DFT results

Q: What does DFT (r2SCAN) give for FeB-type TiSi [Pnma]?
A: The volume is 14.7 Å³/atom.

Task: estimate the PET-OMat-S (machine-learned potential) result for Cr2MgSe4 [Fd-3m, #227].
Answer: volume 22.2 Å³/atom

Task: estimate the DFT-PBEsol result for Al4As3P [Cm, #8].
Answer: volume 22.3 Å³/atom

Task: estimate the DFT-PBEsol result for Cd4SSeTe2 [Cm, #8].
Answer: volume 30.2 Å³/atom

Q: What does DFT-PBEsol give for Al3Ni2Pt [Cmmm, #65]?
A: The volume is 12.6 Å³/atom.

As measured, InP (F-43m) has a volume of 25.41 Å³/atom (diffraction).
Q: What does DFT-PBE give for wurtzite InP [P63mc]?
A: The volume is 26.5 Å³/atom.

Experiment gives MgRh (Pm-3m) a volume of 14.88 Å³/atom (diffraction).
Task: estimate the MACE-MPA-0 (machine-learned potential) result for CsCl-type MgRh [Pm-3m, #221].
Answer: volume 15.4 Å³/atom

Q: What does PET-OMat-S (machine-learned potential) give for CoNiPt [I4mm, #107]?
A: The volume is 12.6 Å³/atom.

Task: estimate the DFT (r2SCAN) result for Ge3As4 [P-43m].
Answer: volume 23.3 Å³/atom

Task: estimate the SevenNet-l3i5 (machine-learned potential) result for Cd4SSe2Te [P-42m, #111].
Answer: volume 30.4 Å³/atom

Task: estimate the MACE-MPA-0+D3(BJ) (machine-learned potential) result for LaO6Sc2Y [I-42m, #121].
Answer: volume 12.8 Å³/atom

As measured, Cu (Fm-3m) has a volume of 11.81 Å³/atom (diffraction).
Q: What does CHGNet 0.3.0 (machine-learned potential) give for 4H-copper?
A: The volume is 11.8 Å³/atom.

Task: estimate the DFT-PBEsol result for Au2CuSn [P4mm, #99].
Answer: volume 17.3 Å³/atom

Q: What does DFT (r2SCAN) give for Pb4S3Te [Pm-3m, #221]?
A: The volume is 28.8 Å³/atom.

Q: What does MACE-MPA-0 (machine-learned potential) give for Ga2LuAlO6 [R3]?
A: The volume is 10.5 Å³/atom.

When CoSi2 (Fm-3m) is measured, the volume is 12.87 Å³/atom (diffraction).
Task: estimate the GFN1-xTB (tight binding) result for CaF2-type cobalt disilicide.
Answer: volume 13.7 Å³/atom

Q: What does DFT-PBE give for CsMgBr3 [P63/mmc]?
A: The volume is 34.5 Å³/atom.

Q: What does PET-MAD-S 1.6 (machine-learned potential) give for ZrHf5C6 [C2/m]?
A: The volume is 12.6 Å³/atom.

Q: What does DFT (r2SCAN) give for Al3In2Sb5 [Imm2, #44]?
A: The volume is 31.7 Å³/atom.

As measured, AuSb2 (Pa-3) has a volume of 24.60 Å³/atom (diffraction).
Q: What does PET-OMat-S (machine-learned potential) give for pyrite-type gold diantimonide?
A: The volume is 25.8 Å³/atom.

When SiO2 (P41212) is measured, the volume is 14.27 Å³/atom (296 K, diffraction).
Task: estimate the non-SCC DFTB (tight binding) result for α-cristobalite silicon(IV) oxide [P41212, #92].
Answer: volume 13.5 Å³/atom

In experiments on CuInSe2 (I-42d), the volume is 24.26 Å³/atom (diffraction).
Task: estimate the PET-OMat-S (machine-learned potential) result for CuInSe2 (copper indium selenide) [R3m, #160].
Answer: volume 25.3 Å³/atom

Task: estimate the DFT-PBE result for TaNbN2 [Imm2].
Answer: volume 10.9 Å³/atom

Q: What does DFT-PBEsol give for Ge3N4 (trigermanium tetranitride) [I-43d, #220]?
A: The volume is 11.3 Å³/atom.

Q: What does DFT (r2SCAN) give for AgAu [P4/mmm, #123]?
A: The volume is 17.4 Å³/atom.

Task: estimate the SevenNet-0+D3(BJ) (machine-learned potential) result for Hf2Ti2N4Br3Cl [Pm].
Answer: volume 18.9 Å³/atom

Task: estimate the DFT-PBE result for WMoN2 [Imm2].
Answer: volume 10.3 Å³/atom

Experiment gives GaN (P63mc) a volume of 11.52 Å³/atom (diffraction).
Q: What does DFT-PBEsol give for GaN (gallium mononitride) [C2/m, #12] (remark: doubtful: it relaxed to a cell whose proportions differ from the given one's by over 8%)?
A: The volume is 11.9 Å³/atom.

Q: What does DFT-PBEsol give for Ge4MgTe12Zn3 [Pm, #6]?
A: The volume is 28.0 Å³/atom.

Q: What does PET-OMAD-S (machine-learned potential) give for VNbC2 [P-6]?
A: The volume is 11.0 Å³/atom.

Q: What does DFT (LDA) give for CuO2Sn [P4mm, #99]?
A: The volume is 14.3 Å³/atom.

Q: What does DFT-PBEsol give for CN3Ta2W2 [Imm2, #44]?
A: The volume is 10.4 Å³/atom.